Q: What does r2SCAN meta-GGA give for Co4FeGe [C2/m, monoclinic]?
A: The magnetic moment is 1.61 μB/atom.

Q: What does r2SCAN meta-GGA give for Nb2TaTiC4 [R-3m, rhombohedral]?
A: The shear modulus is 213 GPa and the Young's modulus is 519 GPa.

Q: What does r2SCAN+U give for Ni2LaNO5 [P-1, triclinic]?
A: The formation energy is -1.67 eV/atom.

When GaN (P63mc) is measured, the volume is 11.52 Å³/atom (diffraction).
Task: estimate the r2SCAN meta-GGA result for GaN [Pnma, orthorhombic] (treated as non-magnetic).
Answer: volume 13.0 Å³/atom